DFT results

[r2SCANh] triclinic TlPbCuAs2S5 (space group P-1, #2): computed least direct gap = 2.21 eV, computed band gap with spin-orbit coupling = 1.96 eV, density = 5.39 g/cm³, energy above competing phases = 9 meV/atom [lab value: density = 5.71 g/cm³ (wallisite)]
[HSE06 hybrid DFT] tolovkite (IrSbS): computed least direct gap = 2.32 eV, computed band gap with spin-orbit coupling = 2.08 eV
[HSE06 hybrid DFT] rhombohedral TlAg6F12 (space group R-3, #148): computed least direct gap = 0.34 eV
[HSE06 hybrid DFT] monoclinic PbSe3 (space group P2_1/m, #11): computed least direct gap = 0.54 eV
[HSE06 hybrid DFT] monoclinic Na3MoN3 (space group Cc, #9): computed least direct gap = 2.52 eV
[HSE06 hybrid DFT] monoclinic Ag2HgGeTeSe3 (space group Cm, #8): computed least direct gap = 0.39 eV
[HSE06 hybrid DFT] tetragonal Cu2BeGeS4 (space group I-4, #82): computed least direct gap = 2.46 eV, computed band gap with spin-orbit coupling = 2.35 eV, density = 4.03 g/cm³, energy above competing phases = -13 meV/atom
[HSE06 hybrid DFT] AgCuHgSnS4 (space group I-4): computed least direct gap = 0.83 eV, computed band gap with spin-orbit coupling = 0.81 eV, density = 5.55 g/cm³, energy above competing phases = 4 meV/atom
[HSEsol] rhombohedral Ba3SeO6 (space group R-3, #148): computed least direct gap = 4.96 eV, computed band gap with spin-orbit coupling = 4.95 eV, density = 6.39 g/cm³, energy above competing phases = -19 meV/atom
[PBE0] monoclinic thallium tetrafluoroaluminate (TlAlF4) (space group C2/c, #15): computed least direct gap = 6.37 eV, density = 6.00 g/cm³, energy above competing phases = -12 meV/atom [lab value: TlAlF4 (tetragonal, P4/mmm): density = 6.09 g/cm³]
[HSE06 hybrid DFT] tetragonal LaCdAsO (space group P4/nmm, #129): computed least direct gap = 1.85 eV
[HSE06 hybrid DFT] B-niobium pentoxide (space group C2/c, #15): computed least direct gap = 4.27 eV, density = 5.24 g/cm³, energy above competing phases = 20 meV/atom [lab value: density = 5.29 g/cm³ (B, X-ray); Nb2O5 (orthorhombic, Pbam): band gap = 3.5 eV]
[HSE06 hybrid DFT] MgTeO4 (space group P21/c): computed least direct gap = 3.44 eV, density = 5.38 g/cm³, energy above competing phases = -51 meV/atom
[HSE06 hybrid DFT] orthorhombic distrontium cerate (Sr2CeO4) (space group Pbam, #55): computed least direct gap = 4.28 eV, computed band gap with spin-orbit coupling = 4.06 eV
[HSE06 hybrid DFT] Tl3VO4 (space group Imm2): computed least direct gap = 3.58 eV
[HSE06 hybrid DFT] orthorhombic PbHg2O4 (space group Pbam, #55): computed least direct gap = 0.31 eV, computed band gap with spin-orbit coupling = 0.34 eV
[HSE06 hybrid DFT] orthorhombic BaSi6ON8 (space group Imm2, #44): computed least direct gap = 5.72 eV
[r2SCAN0] ScMoO4 (space group Pbcn): computed least direct gap = 2.66 eV, density = 5.01 g/cm³, energy above competing phases = 28 meV/atom
[HSE06 hybrid DFT] monoclinic Lu2O3 (space group C2/m): computed least direct gap = 5.69 eV, density = 10.19 g/cm³, energy above competing phases = 56 meV/atom [lab value: Lu2O3 (Ia-3): band gap = 5.5 eV (optical edge), density = 9.4 g/cm³ (powder)]
[HSE06 hybrid DFT] trigonal AlGeO3 (space group P-31m, #162): computed least direct gap = 3.92 eV
[r2SCAN+U] columbite-type nickel metavanadate: computed least direct gap = 2.31 eV
[HSE06+D3] rhombohedral LiSbS2 (space group R-3, #148): computed least direct gap = 2.06 eV, computed band gap with spin-orbit coupling = 1.54 eV, density = 4.03 g/cm³, energy above competing phases = 13 meV/atom
[r2SCAN+U] Ba4Cu2O7 (space group C2/m): computed least direct gap = 0.90 eV
[HSE06 hybrid DFT] orthorhombic rubidium stannate (Rb2SnO3) (space group Cmcm, #63): computed least direct gap = 4.01 eV